Simulation summary

Formula & Symmetry & Case & Method & Calculated band gap [eV] & experiment \\
\hline
Na2SiO3 & Cmc21 & - & DFT (r2SCAN) & 4.61 & - \\
Ba2BiInS5 & Cmc21 & on the r2SCAN+rVV10 structure & HSE06 with spin-orbit coupling & 2.05 & optical gap 1.55 eV (powder, 298 K, diffuse reflectance) \\
Cs2Cd3Te4 & #72 & at the r2SCAN+rVV10 geometry & evGW0 & 3.11 & band gap 2.45 eV (single crystal, direct, undoped) \\
tetragonal barium titanate & - & - & RPBE & 1.86 & band gap 3.1 eV (powder, diffuse reflectance) \\
Li2PbGeS4 & #121 & - & r²SCAN+rVV10, corrected for spin-orbit coupling & 1.76 & band gap 2.41 eV (tetragonal) \\
tetragonal strontium carbide & - & - & HSEsol & 2.76 & - \\
lanthanum hafnate pyrochlore & - & - & DFT (PBEsol) & 4.20 & La2Hf2O7 (pyrochlore, Fd-3m): optical gap 5.55 eV (film, indirect, annealed at 950 C, transmittance Tauc plot) \\
Sr-åkermanite (strontium magnesium disilicate) & #113 & r²SCAN-relaxed geometry & hybrid DFT (HSE06) & 6.32 & optical gap 7.0 eV (roughly, between 10 K and room temperature, from the excitation spectra of Eu²⁺) \\